Relaxed structures from a DFT study of C on O's site in Y3Al5O12 (Ia-3d)

They can include metastable forms and reference structures, such as a clean host or a free molecule. Learned potentials proposed many of the starting structures, and made any amorphous part.

A periodic cell (Al20CO47Y12, charge +6), relaxed in r2SCAN with forces of up to 0.50 eV/Å left:
80
Lattice="6.0052 6.0052 -6.0052 6.0052 6.0052 6.0052 6.0052 -6.0052 -6.0052" pbc="T T T"
O 11.61 0.694 -10.217
Al 10.485 0.025 -9.041
Al 14.984 3.024 -8.972
O 13.231 2.393 -8.639
O 9.37 1.22 -8.379
Al 12 2.97 -7.517
O 8.042 3.541 -7.104
O 7.816 -0.381 -6.627
O 12.548 4.298 -6.477
O 11.471 1.75 -6.295
Y 15.011 4.458 -6.051
Al 9.015 -1.509 -6.033
Al 6.035 -0.06 -6.017
Y 8.973 1.48 -6.014
Al 8.81 4.533 -5.798
Al 5.868 5.848 -5.751
O 6.585 1.693 -5.618
O 13.909 6.38 -5.457
O 10.28 -0.363 -5.407
O 7.689 5.793 -5.295
O 8.426 -2.632 -4.782
O 14.316 2.641 -4.801
O 9.596 3.371 -4.823
Y 11.947 3.216 -4.61
Y 6.04 -2.966 -4.487
Al 5.974 2.932 -4.527
O 11.542 5.49 -4.403
O 6.372 -0.652 -4.22
O 15.399 4.84 -3.697
O 8.645 1.174 -3.644
O 9.428 7.263 -3.561
O 4.686 2.383 -3.407
O 7.203 3.587 -3.447
O 13.27 8.404 -3.385
Y 4.554 0.081 -3.224
Y 10.43 -0.035 -3.051
Al 14.985 3.172 -3.077
Y 13.53 6.052 -3.071
Al 7.487 -0.008 -3.008
Al 8.972 2.968 -3.048
Al 10.508 5.982 -3.045
Y 7.518 6.053 -2.96
O 10.866 2.331 -2.759
O 13.168 3.805 -2.761
O 4.764 -2.509 -2.662
O 9.407 4.748 -2.452
O 8.652 -1.19 -2.387
Al 2.194 -1.048 -2.11
O 5.604 5.347 -1.893
O 6.301 0.615 -1.827
O 11.665 6.486 -1.828
Al 11.895 3.278 -1.693
Y 6.01 3 -1.562
Y 11.837 8.685 -1.503
O 8.419 2.599 -1.291
O 3.547 3.3 -1.246
O 9.562 8.595 -1.215
O 3.531 -0.362 -1.075
O 12.806 1.879 -0.826
O 10.354 0.319 -0.664
O 7.727 6.347 -0.59
O 11.4 4.194 -0.342
Al 5.938 5.931 -0.241
Al 9.104 1.471 -0.134
Al 6.236 0.093 -0.046
Y 8.989 4.486 -0.049
Al 8.933 7.483 0.015
Y 3.266 1.556 0.243
O 6.587 4.272 0.343
O 11.415 10.136 0.284
O 5.479 1.799 0.35
O 10.2 6.361 0.549
O 9.721 2.563 1.076
Al 6.061 3.064 1.504
O 8.739 4.653 2.329
Al 9.132 2.801 2.739
O 4.859 3.679 2.681
O 8.143 7.327 3.433
O 6.658 5.891 4.201
C 7.203 7.097 4.227

A periodic cell (Al20CO47Y12, charge +5, atomic moments summing to 0.7 μB), relaxed in r2SCAN with forces of up to 0.48 eV/Å left:
80
Lattice="6.0052 6.0052 -6.0052 6.0052 6.0052 6.0052 6.0052 -6.0052 -6.0052" pbc="T T T"
O 11.623 0.677 -10.255
Al 10.483 0.032 -9.072
Al 14.993 3.013 -8.992
O 13.235 2.384 -8.643
O 9.366 1.223 -8.386
Al 12.012 2.966 -7.512
O 8.138 3.582 -7.209
O 6.754 -4.202 -6.741
O 7.816 -0.371 -6.631
O 12.558 4.279 -6.454
O 11.476 1.748 -6.286
Al 9.016 -1.5 -6.03
Y 8.985 1.481 -6.019
Y 15.011 4.466 -6.047
Al 8.88 4.509 -5.832
Al 5.909 5.902 -5.847
O 6.601 1.725 -5.64
O 10.28 -0.353 -5.406
O 13.875 6.371 -5.449
O 7.723 5.739 -5.335
O 8.416 -2.624 -4.792
O 14.319 2.613 -4.782
O 9.596 3.345 -4.819
Y 11.955 3.197 -4.577
Y 6.019 -2.976 -4.492
Al 5.981 2.962 -4.543
O 11.558 5.463 -4.369
O 6.387 -0.638 -4.237
O 15.389 4.823 -3.693
O 8.647 1.175 -3.641
O 9.417 7.256 -3.604
O 4.703 2.391 -3.418
O 7.202 3.585 -3.437
O 13.245 8.391 -3.4
Y 4.582 0.089 -3.225
Al 14.981 3.129 -3.06
Y 13.52 6.038 -3.065
Al 7.501 -0.014 -3.013
Y 10.441 -0.03 -3.024
Al 8.97 2.977 -3.029
Y 7.521 6.043 -2.988
Al 10.499 5.99 -3.042
O 4.788 -2.512 -2.661
O 10.787 2.396 -2.733
O 13.184 3.746 -2.718
O 8.655 -1.2 -2.391
O 9.373 4.776 -2.449
Al 2.239 -0.849 -2.088
C 13.026 1.135 -1.928
O 5.602 5.361 -1.91
O 6.322 0.608 -1.831
O 11.659 6.519 -1.83
Y 6.008 2.992 -1.559
Al 11.918 3.184 -1.639
Y 11.874 8.742 -1.525
O 8.392 2.615 -1.266
O 3.568 3.332 -1.249
O 9.572 8.597 -1.217
O 3.711 -0.409 -0.998
O 10.305 0.336 -0.661
O 7.727 6.346 -0.583
O 11.396 4.199 -0.353
Al 5.938 5.93 -0.252
Al 9.065 1.481 -0.101
Al 6.19 0.074 -0.046
Y 8.986 4.494 -0.032
Al 12.038 5.957 -0.031
Al 8.94 7.482 0.01
Y 3.185 1.548 0.156
O 5.44 1.783 0.337
O 6.568 4.267 0.342
O 11.427 10.17 0.269
O 10.214 6.369 0.543
O 9.677 2.576 1.117
Al 6.032 3.042 1.488
O 8.758 4.696 2.357
O 4.833 3.665 2.661
Al 9.09 2.867 2.816
O 8.285 7.185 3.631
O 6.58 5.821 4.184

A periodic cell (Al40CO95Y24, charge +6), relaxed in r2SCAN with forces of up to 0.12 eV/Å left:
160
Lattice="0 0 -12.0104 0 12.0104 0 12.0104 0 0" pbc="T T T"
Al 6.249 0.038 -11.977
Al 9.114 1.512 -12.006
Y 8.971 4.501 -11.975
Al 0.006 5.964 -11.962
Y 3.023 7.465 -11.994
Al 8.973 7.471 -12
Y 9.002 10.452 -11.991
Al 2.821 10.531 -11.754
Y 3.267 1.559 -11.73
O 6.614 4.194 -11.662
O 11.435 10.138 -11.704
Al 11.875 11.853 -11.711
O 5.471 1.745 -11.647
O 0.61 7.716 -11.62
O 7.917 0.366 -11.41
O 4.196 5.607 -11.44
O 10.221 6.363 -11.418
O 1.685 11.804 -11.287
O 9.657 2.635 -10.772
O 2.346 3.338 -10.802
O 8.389 8.64 -10.809
O 3.633 9.382 -10.798
Al 6.053 3.01 -10.49
Al 0.019 8.938 -10.504
Y 6.016 8.979 -10.51
Y 11.97 3.079 -10.411
O 5.589 11.471 -10.311
O 11.607 0.691 -10.184
O 0.361 5.37 -10.198
O 6.375 6.601 -10.242
O 9.406 10.803 -9.659
O 3.413 1.236 -9.552
O 8.648 4.791 -9.608
O 2.643 7.226 -9.638
O 1.241 9.649 -9.455
O 7.248 2.382 -9.374
O 4.787 3.586 -9.404
O 10.796 8.407 -9.38
Al 4.545 -0.001 -8.979
Y 7.531 0.005 -8.975
Al 10.472 0.019 -9.001
Al 3.007 3.039 -8.954
Al 9.005 3.014 -8.986
Al 1.506 6.019 -9.011
Y 4.521 6.003 -9.018
Al 7.51 6.016 -9.009
Y 10.495 6.032 -8.989
Al 3.01 8.998 -9.006
Al 9.009 9.02 -9.004
Y 1.527 0.056 -8.931
O 7.224 9.66 -8.661
O 1.226 2.384 -8.615
O 10.807 3.585 -8.592
O 4.795 8.428 -8.643
O 9.384 1.22 -8.35
O 2.635 4.797 -8.414
O 8.633 7.248 -8.41
O 3.372 10.82 -8.413
O 11.639 11.39 -7.862
O 5.682 0.598 -7.793
O 6.387 5.395 -7.796
O 0.377 6.665 -7.812
Al 0.03 2.995 -7.475
Y 6.019 3.027 -7.501
Y 0.003 8.995 -7.525
Al 6.023 9.029 -7.518
O 2.366 8.672 -7.262
O 3.602 2.644 -7.198
O 8.402 3.384 -7.212
O 9.637 9.421 -7.225
O 4.234 6.364 -6.667
O 1.763 0.384 -6.56
O 10.228 5.677 -6.618
O 7.849 11.66 -6.578
O 0.614 4.278 -6.424
O 6.637 7.816 -6.385
O 5.429 10.254 -6.381
O 11.515 1.77 -6.26
Al 11.98 11.961 -6.21
Al 3.009 7.493 -6.124
Y 3.046 10.517 -6.066
Al 6.049 0.007 -6.035
Al 2.983 1.533 -5.98
Y 8.986 1.542 -6
Y 3.027 4.534 -6.041
Al 8.998 4.544 -6.021
Al 6.021 6.02 -6.018
Al 0.009 6.086 -6.049
Y 9.01 7.536 -6.02
Al 9.071 10.538 -5.984
O 6.605 1.789 -5.615
O 5.39 4.234 -5.627
O 11.43 7.867 -5.621
O 0.608 10.32 -5.609
O 4.22 0.39 -5.423
O 7.798 5.661 -5.383
O 1.799 6.409 -5.431
O 10.328 11.691 -5.342
O 3.687 8.593 -4.936
O 2.341 2.652 -4.761
O 9.607 3.401 -4.795
O 8.476 9.426 -4.753
Y 11.956 3.261 -4.583
Al 5.975 3.013 -4.508
Y 6.075 9.004 -4.532
Al 0.029 9.084 -4.492
O 11.632 5.476 -4.272
O 5.656 6.645 -4.216
O 6.396 11.411 -4.212
O 2.734 10.692 -3.658
O 8.649 1.192 -3.593
O 3.386 4.861 -3.629
O 9.391 7.255 -3.589
O 4.704 2.392 -3.374
O 7.201 3.574 -3.359
O 1.258 8.444 -3.36
Al 3.145 8.829 -3.269
O 10.884 9.722 -3.277
Y 4.582 0.069 -3.208
Al 2.992 3.186 -3.06
Y 1.512 6.069 -3.072
Al 7.495 0.001 -2.971
Al 8.984 2.999 -3.029
Al 4.536 6.038 -3.007
Y 7.51 6.009 -3.014
Al 10.487 6.007 -3.044
Al 8.984 9.007 -2.987
Y 10.419 11.986 -3.006
O 10.904 2.311 -2.738
O 1.178 3.789 -2.715
O 4.756 9.56 -2.655
O 2.146 1.317 -2.554
O 7.228 8.438 -2.624
O 9.44 4.738 -2.418
O 3.374 7.248 -2.396
O 8.661 10.833 -2.346
Al 2.207 10.97 -2.085
O 6.307 0.572 -1.773
C 1.201 1.096 -1.767
O 5.625 5.375 -1.797
O 11.636 6.518 -1.796
O 0.653 11.891 -1.798
Al 11.896 3.292 -1.666
Y 6.013 3.036 -1.513
Y 11.851 8.694 -1.489
Al 5.981 9.005 -1.508
O 8.477 2.594 -1.232
O 3.533 3.279 -1.222
O 9.588 8.607 -1.215
O 2.042 9.569 -1.06
O 3.526 11.653 -1.039
O 0.8 1.874 -0.819
O 10.366 0.364 -0.585
O 1.773 5.624 -0.617
O 7.778 6.351 -0.628
O 5.381 7.786 -0.377
O 6.562 10.262 -0.387
O 11.391 4.18 -0.306
Al 2.963 4.483 -0.018
Al 5.997 5.998 -0.01

A periodic cell (Al40CO95Y24, charge +5, atomic moments summing to 0.7 μB), relaxed in r2SCAN with forces of up to 0.12 eV/Å left:
160
Lattice="0 0 -12.0104 0 12.0104 0 12.0104 0 0" pbc="T T T"
Al 6.204 0.027 -11.992
Y 8.971 4.503 -11.985
Al 0.003 5.975 -11.974
Y 3.028 7.465 -11.993
Al 8.983 7.479 -12.003
Y 9.007 10.467 -11.997
Y 3.194 1.547 -11.818
Al 2.908 10.502 -11.774
Al 11.92 11.909 -11.818
O 5.437 1.741 -11.657
O 6.6 4.193 -11.654
O 11.452 10.173 -11.715
O 0.625 7.744 -11.634
O 7.882 0.367 -11.409
O 4.194 5.615 -11.426
O 10.223 6.366 -11.414
O 1.733 11.748 -11.329
O 9.647 2.632 -10.781
O 2.346 3.346 -10.799
O 8.393 8.642 -10.809
O 3.64 9.341 -10.774
Al 6.028 2.996 -10.497
Al 0.024 8.969 -10.516
Y 6.022 8.972 -10.505
Y 11.975 3.071 -10.43
O 5.596 11.448 -10.304
O 11.634 0.677 -10.23
O 0.361 5.38 -10.204
O 6.37 6.599 -10.233
O 9.402 10.803 -9.665
O 3.404 1.227 -9.587
O 8.649 4.791 -9.608
O 2.64 7.217 -9.619
O 7.238 2.382 -9.382
O 4.781 3.582 -9.392
O 10.801 8.414 -9.395
O 1.244 9.637 -9.435
Y 1.534 0.032 -8.966
Al 4.538 -0.001 -8.992
Y 7.532 0.006 -8.985
Al 10.486 0.024 -9.043
Al 3.001 3.021 -8.966
Al 9.004 3.011 -8.995
Al 1.504 6.009 -9.004
Y 4.513 6.002 -9.007
Al 7.509 6.012 -9.007
Y 10.498 6.03 -8.994
Al 3.014 8.987 -8.987
Al 9.012 9.019 -9.009
O 7.227 9.654 -8.655
O 1.218 2.374 -8.618
O 10.809 3.585 -8.598
O 4.801 8.414 -8.631
O 9.396 1.22 -8.374
O 2.628 4.784 -8.405
O 8.637 7.243 -8.412
O 3.379 10.812 -8.41
O 11.638 11.392 -7.884
O 5.677 0.598 -7.801
O 6.382 5.395 -7.794
O 0.372 6.649 -7.804
Al 0.026 2.989 -7.472
Y 6.016 3.02 -7.503
Y 0.003 8.981 -7.532
Al 6.025 9.024 -7.512
O 3.589 2.631 -7.194
O 8.399 3.379 -7.219
O 2.371 8.662 -7.24
O 9.641 9.416 -7.229
O 1.758 0.37 -6.564
O 10.223 5.672 -6.614
O 4.222 6.361 -6.645
O 7.847 11.659 -6.589
O 0.609 4.261 -6.403
O 6.631 7.809 -6.379
O 5.426 10.243 -6.374
O 11.509 1.765 -6.253
Al 11.975 11.954 -6.226
Al 3.003 7.493 -6.08
Al 6.045 0 -6.043
Al 2.974 1.516 -5.975
Y 8.985 1.538 -6.003
Y 3.021 4.519 -6.029
Al 8.991 4.541 -6.025
Al 6.013 6.015 -6.013
Al 0.004 6.069 -6.037
Y 9.006 7.535 -6.018
Y 3.036 10.51 -6.038
Al 9.068 10.535 -5.991
O 6.6 1.786 -5.62
O 5.383 4.226 -5.627
O 11.428 7.852 -5.625
O 0.599 10.308 -5.621
O 4.223 0.382 -5.427
O 7.79 5.659 -5.387
O 1.792 6.39 -5.418
O 10.324 11.687 -5.354
O 3.653 8.601 -4.883
O 9.596 3.402 -4.805
O 8.467 9.421 -4.764
O 2.332 2.612 -4.733
Al 5.972 3.007 -4.507
Y 11.949 3.237 -4.547
Y 6.057 8.998 -4.52
Al 0.023 9.072 -4.497
O 11.63 5.458 -4.247
O 5.639 6.636 -4.215
O 6.41 11.408 -4.225
O 8.65 1.196 -3.606
O 3.373 4.84 -3.617
O 9.391 7.253 -3.6
O 2.747 10.721 -3.611
O 4.711 2.383 -3.368
O 7.191 3.578 -3.363
O 1.239 8.426 -3.365
O 10.862 9.703 -3.301
Y 4.607 0.062 -3.204
Al 3.106 8.883 -3.188
Al 8.977 3.012 -3.023
Al 2.986 3.144 -3.037
Al 4.517 6.035 -3.001
Y 7.502 6.017 -3.011
Al 10.482 6.009 -3.026
Y 1.507 6.052 -3.05
Al 9.002 9.009 -2.997
Al 7.512 12.009 -2.983
Y 10.436 11.994 -2.996
O 10.798 2.389 -2.715
O 1.186 3.724 -2.675
O 4.784 9.549 -2.659
O 7.242 8.428 -2.624
O 9.39 4.773 -2.41
O 3.36 7.246 -2.378
O 8.669 10.827 -2.357
O 2.293 1.151 -2.317
Al 2.26 11.16 -2.035
C 1.015 1.122 -1.911
O 6.332 0.577 -1.785
O 5.622 5.385 -1.792
O 11.634 6.548 -1.791
O 0.571 11.797 -1.793
Al 11.912 3.192 -1.614
Y 6.014 3.037 -1.51
Y 11.894 8.751 -1.501
Al 5.996 8.998 -1.507
O 8.432 2.61 -1.224
O 3.55 3.311 -1.22
O 9.605 8.613 -1.214
O 2.146 9.6 -1.141
O 3.731 11.588 -0.949
O 0.726 1.791 -0.727
O 10.314 0.365 -0.602
O 1.774 5.63 -0.615
O 7.777 6.357 -0.616
O 5.388 7.785 -0.374
O 6.574 10.251 -0.383
O 11.389 4.192 -0.323
Al 9.077 1.513 -0.003
Al 2.964 4.489 -0.008
Al 5.997 5.996 -0.003

A periodic cell (Al20CO47Y12, charge +6), relaxed in r2SCAN with forces of up to 0.68 eV/Å left:
80
Lattice="6.0052 6.0052 -6.0052 6.0052 6.0052 6.0052 6.0052 -6.0052 -6.0052" pbc="T T T"
O 11.595 0.661 -10.26
Al 10.444 0.087 -9.061
Al 9.102 -2.697 -8.93
Al 14.914 3.019 -8.943
O 13.179 2.377 -8.606
O 9.303 1.246 -8.334
Al 11.992 3.008 -7.487
O 8.327 3.651 -7.254
O 7.657 -0.711 -6.693
O 6.78 -4.067 -6.401
O 11.374 1.821 -6.305
O 12.579 4.247 -6.336
Al 11.902 -0.007 -6.196
Y 15.017 4.632 -6.07
Y 8.963 1.52 -6.005
Al 9.044 -1.503 -5.905
Al 9.012 4.579 -5.885
O 6.626 1.782 -5.619
O 10.196 -0.289 -5.384
O 7.748 5.684 -5.392
O 13.76 6.433 -5.44
O 8.39 -2.578 -4.698
O 9.543 3.359 -4.744
Y 5.94 -3.033 -4.461
Al 5.883 3.006 -4.518
Y 11.786 3.283 -4.546
O 11.517 5.491 -4.278
O 6.409 -0.533 -4.213
O 12.405 1.003 -3.927
O 15.309 4.89 -3.698
O 8.764 1.279 -3.512
O 9.312 7.23 -3.5
O 4.634 2.435 -3.362
O 7.058 3.639 -3.385
O 13.194 8.477 -3.32
Y 4.583 0.005 -3.092
Y 13.435 6.174 -3.133
Y 10.521 -0.178 -3.009
Al 7.532 0.068 -2.979
Al 8.697 3.07 -3.018
Y 7.428 6.018 -3.007
Al 10.446 6.003 -2.958
O 13.22 3.623 -2.801
O 4.77 -2.415 -2.612
O 9.361 4.708 -2.45
O 8.611 -1.183 -2.352
O 5.507 5.393 -1.851
O 6.345 0.669 -1.808
O 11.612 6.599 -1.776
Y 5.943 3.017 -1.459
Y 11.839 8.917 -1.453
O 8.335 2.682 -1.239
O 3.485 3.325 -1.17
Al 12.709 3.556 -1.142
O 9.491 8.685 -1.115
O 4.083 -0.283 -0.716
O 10.218 0.453 -0.696
O 7.701 6.33 -0.617
O 11.337 4.247 -0.321
Al 5.986 0.1 -0.053
Al 8.979 1.541 -0.064
Al 8.961 7.406 -0.098
Al 11.955 0.059 0.008
Y 8.99 4.475 0.013
Al 11.95 6.014 0.028
Y 3.035 1.539 0.261
O 5.375 1.836 0.395
O 6.488 4.319 0.416
O 11.292 10.233 0.379
O 10.19 6.397 0.603
O 9.596 2.587 1.197
O 8.189 8.184 1.431
Al 5.972 3.053 1.535
C 7.603 7.345 2.297
O 8.706 4.719 2.374
O 4.716 3.587 2.674
Al 9.058 2.945 2.926
O 8.282 7.003 3.322
Al 7.857 5.161 3.799
O 6.246 5.312 4.286

A periodic cell (Al20CO47Y12, charge +6), relaxed in HSE06 with forces of up to 0.32 eV/Å left:
80
Lattice="6.0052 6.0052 -6.0052 6.0052 6.0052 6.0052 6.0052 -6.0052 -6.0052" pbc="T T T"
O 11.611 0.695 -10.214
Al 10.484 0.03 -9.037
Al 14.984 3.023 -8.973
O 13.231 2.39 -8.643
O 9.361 1.22 -8.379
Al 12.004 2.966 -7.516
O 8.031 3.543 -7.102
O 7.823 -0.377 -6.622
O 12.551 4.295 -6.475
O 11.476 1.754 -6.286
Y 15.007 4.46 -6.053
Al 9.018 -1.512 -6.03
Al 6.039 -0.061 -6.017
Y 8.977 1.477 -6.009
Al 8.796 4.532 -5.798
Al 5.865 5.84 -5.74
O 6.585 1.694 -5.623
O 13.913 6.377 -5.462
O 10.279 -0.357 -5.402
O 7.685 5.792 -5.286
O 8.423 -2.643 -4.788
O 14.323 2.65 -4.806
O 9.589 3.371 -4.828
Y 11.944 3.231 -4.617
Y 6.03 -2.954 -4.473
Al 5.971 2.926 -4.526
O 11.55 5.492 -4.4
O 6.369 -0.651 -4.213
O 15.397 4.845 -3.693
O 8.649 1.17 -3.644
O 9.423 7.258 -3.567
O 4.689 2.377 -3.399
O 7.195 3.578 -3.44
O 13.266 8.401 -3.385
Y 4.555 0.076 -3.226
Al 14.986 3.177 -3.078
Y 13.528 6.056 -3.072
Al 7.489 -0.009 -3.004
Y 10.418 -0.041 -3.042
Al 8.968 2.97 -3.047
Al 10.509 5.983 -3.046
Y 7.518 6.055 -2.954
O 10.874 2.334 -2.771
O 13.164 3.81 -2.768
O 4.77 -2.52 -2.661
O 9.4 4.756 -2.455
O 8.655 -1.19 -2.387
Al 2.194 -1.048 -2.11
O 5.607 5.352 -1.895
O 6.297 0.616 -1.831
O 11.669 6.489 -1.831
Al 11.898 3.278 -1.697
Y 6.01 3.001 -1.556
Y 11.837 8.685 -1.507
O 8.425 2.605 -1.287
O 3.55 3.299 -1.242
O 9.566 8.598 -1.214
O 3.515 -0.359 -1.072
O 12.813 1.87 -0.85
O 10.356 0.313 -0.66
O 7.732 6.344 -0.588
O 11.406 4.189 -0.343
Al 5.939 5.931 -0.243
Al 9.108 1.471 -0.134
Y 8.988 4.487 -0.05
Al 6.242 0.094 -0.047
Al 8.935 7.484 0.016
Y 3.271 1.556 0.242
O 5.476 1.802 0.346
O 6.589 4.269 0.339
O 11.41 10.13 0.287
O 10.196 6.354 0.552
O 9.72 2.568 1.073
Al 6.061 3.065 1.503
O 8.748 4.651 2.335
Al 9.132 2.803 2.738
O 4.864 3.683 2.686
O 8.141 7.325 3.432
O 6.66 5.897 4.181
C 7.205 7.096 4.215

A periodic cell (Al20CO47Y12, charge +5, net moment 1 μB), relaxed in HSE06 with forces of up to 0.34 eV/Å left:
80
Lattice="6.0052 6.0052 -6.0052 6.0052 6.0052 6.0052 6.0052 -6.0052 -6.0052" pbc="T T T"
O 11.624 0.681 -10.257
Al 10.484 0.04 -9.07
Al 14.993 3.012 -8.996
O 13.236 2.384 -8.648
O 9.364 1.227 -8.385
Al 12.016 2.962 -7.51
O 8.132 3.592 -7.201
O 7.824 -0.368 -6.623
O 12.563 4.276 -6.452
O 11.486 1.75 -6.279
Al 9.02 -1.505 -6.027
Y 8.994 1.478 -6.009
Y 15.015 4.462 -6.043
Al 8.871 4.508 -5.821
Al 5.906 5.893 -5.84
O 6.602 1.724 -5.644
O 13.879 6.368 -5.453
O 10.282 -0.352 -5.403
O 7.722 5.745 -5.332
O 8.41 -2.633 -4.799
O 14.324 2.621 -4.785
O 9.595 3.342 -4.819
Y 11.952 3.207 -4.576
Y 6.011 -2.97 -4.48
Al 5.98 2.956 -4.542
O 11.568 5.466 -4.365
O 6.375 -0.642 -4.233
O 15.39 4.834 -3.693
O 8.645 1.167 -3.634
O 9.415 7.252 -3.611
O 4.704 2.384 -3.415
O 7.195 3.579 -3.432
O 13.244 8.392 -3.401
Y 4.577 0.086 -3.228
Al 14.984 3.142 -3.063
Y 13.524 6.043 -3.059
Al 7.493 -0.017 -3.012
Y 10.431 -0.033 -3.021
Al 8.967 2.977 -3.028
Y 7.521 6.043 -2.996
Al 10.501 5.99 -3.043
O 4.795 -2.519 -2.66
O 10.788 2.394 -2.742
O 13.182 3.757 -2.726
O 9.369 4.782 -2.45
O 8.653 -1.199 -2.392
Al 2.24 -0.844 -2.086
C 13.027 1.134 -1.929
O 5.608 5.367 -1.913
O 6.314 0.605 -1.832
O 11.662 6.525 -1.833
Al 11.918 3.188 -1.651
Y 6.005 2.992 -1.562
Y 11.877 8.74 -1.527
O 8.393 2.616 -1.262
O 3.571 3.332 -1.248
O 9.575 8.6 -1.218
O 3.702 -0.419 -0.991
O 10.305 0.33 -0.661
O 12.752 1.801 -0.748
O 7.732 6.345 -0.589
O 11.4 4.193 -0.355
Al 5.941 5.928 -0.254
Al 9.069 1.481 -0.1
Al 6.196 0.072 -0.046
Y 8.983 4.491 -0.033
Al 12.039 5.954 -0.033
Al 8.94 7.486 0.009
Y 3.186 1.549 0.148
O 5.438 1.782 0.334
O 6.568 4.259 0.334
O 11.425 10.162 0.268
O 10.209 6.363 0.542
O 9.677 2.582 1.114
Al 6.03 3.043 1.488
O 8.763 4.697 2.363
O 4.837 3.67 2.666
Al 9.093 2.87 2.811
O 8.287 7.184 3.64
O 6.576 5.826 4.176

A periodic cell (Al20CO47Y12, charge +6), relaxed in DD-RSH-CAM with forces of up to 0.19 eV/Å left:
80
Lattice="6.0052 6.0052 -6.0052 6.0052 6.0052 6.0052 6.0052 -6.0052 -6.0052" pbc="T T T"
O 11.604 0.683 -10.208
Al 10.482 0.029 -9.031
Al 14.983 3.021 -8.974
O 13.235 2.406 -8.644
O 9.355 1.217 -8.396
Al 12.009 2.966 -7.514
O 8.013 3.561 -7.089
O 7.821 -0.373 -6.597
O 12.543 4.298 -6.475
O 11.491 1.757 -6.288
Al 9.017 -1.508 -6.029
Al 6.036 -0.067 -6.02
Y 8.973 1.478 -6.002
Y 15.015 4.454 -6.05
Al 8.766 4.531 -5.786
Al 5.856 5.824 -5.718
O 6.561 1.687 -5.623
O 13.924 6.372 -5.482
O 10.279 -0.352 -5.415
O 7.665 5.79 -5.28
O 8.436 -2.64 -4.789
O 14.349 2.66 -4.81
O 9.567 3.376 -4.825
Y 11.93 3.248 -4.619
Y 6.027 -2.948 -4.468
Al 5.97 2.917 -4.522
O 11.559 5.511 -4.395
O 6.354 -0.645 -4.211
O 15.397 4.846 -3.675
O 8.644 1.163 -3.628
O 9.428 7.258 -3.567
O 4.689 2.383 -3.396
O 7.191 3.549 -3.433
O 13.271 8.407 -3.394
Y 4.546 0.086 -3.223
Al 14.985 3.183 -3.077
Y 13.527 6.053 -3.068
Al 7.477 -0.012 -3.007
Y 10.405 -0.043 -3.04
Al 8.965 2.973 -3.043
Al 10.509 5.985 -3.047
Y 7.519 6.068 -2.954
O 10.87 2.358 -2.772
O 13.163 3.81 -2.781
O 4.78 -2.556 -2.664
O 9.388 4.768 -2.472
O 8.647 -1.192 -2.4
Al 2.194 -1.058 -2.109
O 5.614 5.368 -1.897
O 6.296 0.603 -1.826
O 11.666 6.486 -1.835
Al 11.915 3.274 -1.703
Y 6.007 3 -1.56
Y 11.835 8.679 -1.506
O 8.448 2.601 -1.287
O 3.544 3.309 -1.237
O 9.558 8.596 -1.216
O 3.482 -0.375 -1.058
O 12.818 1.871 -0.884
O 10.366 0.307 -0.65
O 7.732 6.346 -0.581
O 11.427 4.184 -0.351
Al 5.939 5.933 -0.252
Al 9.119 1.467 -0.137
Y 8.986 4.485 -0.053
Al 6.258 0.097 -0.046
Al 8.932 7.486 0.015
Y 3.277 1.561 0.242
O 5.486 1.803 0.345
O 6.575 4.267 0.332
O 11.414 10.121 0.299
O 10.187 6.352 0.546
O 9.715 2.565 1.064
Al 6.067 3.066 1.501
O 8.773 4.629 2.358
Al 9.143 2.793 2.722
O 4.87 3.674 2.682
O 8.155 7.337 3.438
O 6.69 5.915 4.167
C 7.224 7.099 4.204

A periodic cell (Al20CO47Y12, charge +5, net moment 1 μB), relaxed in DD-RSH-CAM with forces of up to 0.33 eV/Å left:
80
Lattice="6.0052 6.0052 -6.0052 6.0052 6.0052 6.0052 6.0052 -6.0052 -6.0052" pbc="T T T"
O 11.617 0.673 -10.255
Al 10.482 0.046 -9.069
O 13.243 2.398 -8.647
O 9.353 1.225 -8.401
Al 12.02 2.963 -7.512
O 8.102 3.596 -7.182
O 7.824 -0.368 -6.606
O 12.552 4.276 -6.45
O 11.499 1.757 -6.282
Al 9.02 -1.507 -6.029
Y 8.989 1.476 -6.003
Y 15.017 4.456 -6.044
Al 8.839 4.502 -5.817
Al 5.9 5.881 -5.825
O 6.581 1.722 -5.643
O 13.888 6.366 -5.475
O 10.277 -0.346 -5.424
O 7.709 5.744 -5.324
O 8.427 -2.635 -4.803
O 14.35 2.624 -4.784
O 9.576 3.342 -4.824
Y 11.938 3.218 -4.577
Y 6.016 -2.965 -4.477
Al 5.978 2.952 -4.54
O 11.579 5.483 -4.359
O 6.371 -0.629 -4.226
O 15.388 4.843 -3.679
O 8.651 1.162 -3.623
O 9.415 7.252 -3.605
O 4.708 2.393 -3.408
O 7.191 3.555 -3.428
O 13.243 8.401 -3.407
Y 4.571 0.095 -3.228
Al 14.99 3.159 -3.067
Y 13.524 6.045 -3.061
Al 8.99 -2.993 -2.993
Al 7.497 -0.019 -3.011
Y 10.433 -0.032 -3.02
Al 8.969 2.981 -3.029
Al 10.499 5.995 -3.047
Y 7.52 6.055 -2.997
O 4.801 -2.555 -2.665
O 10.787 2.425 -2.744
O 13.183 3.746 -2.737
O 9.36 4.793 -2.467
O 8.659 -1.198 -2.404
Al 2.234 -0.859 -2.077
C 13.035 1.119 -1.919
O 5.611 5.393 -1.916
O 6.318 0.594 -1.833
O 11.663 6.513 -1.84
Al 11.927 3.191 -1.655
Y 6.006 2.996 -1.564
Y 11.876 8.732 -1.527
O 8.416 2.621 -1.264
O 3.558 3.335 -1.25
O 9.565 8.598 -1.217
O 3.661 -0.429 -0.979
O 12.744 1.806 -0.778
O 10.307 0.323 -0.652
O 7.736 6.344 -0.569
O 11.422 4.193 -0.357
Al 5.94 5.933 -0.261
Al 9.077 1.481 -0.107
Al 6.212 0.077 -0.047
Y 8.988 4.49 -0.035
Al 12.041 5.953 -0.032
Al 8.945 7.486 0.011
Y 3.191 1.55 0.144
O 5.452 1.787 0.326
O 6.558 4.258 0.329
O 11.429 10.156 0.277
O 10.202 6.355 0.536
O 9.67 2.584 1.1
Al 6.032 3.044 1.486
O 8.78 4.683 2.388
O 4.845 3.659 2.667
Al 9.101 2.862 2.792
O 8.283 7.168 3.665
O 6.587 5.829 4.187
